LiAuB2Si2 [P-3m1] by DFT-PBEsol → atomic volume 13.0 Å^3/atom
trigonal MgZn2O3 [P3m1], ordered, space group P3m1, 17% unlike pairs by MACE-MPA-0+D3(BJ) (machine-learned potential) → atomic volume 12.0 Å^3/atom
C11b MoSi2 by DFT-r2SCAN → atomic volume 13.4 Å^3/atom [measured: volume 13.42 Å³/atom (diffraction)]
rhombohedral VNiF [R3m] by DFT-PBEsol → atomic volume 10.8 Å^3/atom
orthorhombic SnO [Pmn2_1], uniaxial [001] strain of +2% by revPBE+D3(BJ) (remark: doubtful: it relaxed to a cell whose proportions differ from the given one's by over 8%) → atomic volume 17.8 Å^3/atom [measured: unstrained SnO (P4/nmm): volume 17.48 Å³/atom (diffraction)]
hexagonal VReS2Te2 [P-6m2] by PBE+D3(BJ) → atomic volume 20.5 Å^3/atom
hexagonal Ti2Sn [P6_3/mmc], biaxially strained by +0.5% in the (0001) plane by PET-OMat-S (machine-learned potential) → atomic volume 18.6 Å^3/atom [measured: unstrained Ti2Sn (P63/mmc): volume 17.81 Å³/atom (diffraction)]
tetragonal MgPbF6 [P4/mmm], at 1.5 GPa by DFT-r2SCAN → atomic volume 17.3 Å^3/atom [measured: MgPbF6 (R-3) at ambient pressure: volume 13.88 Å³/atom (diffraction)]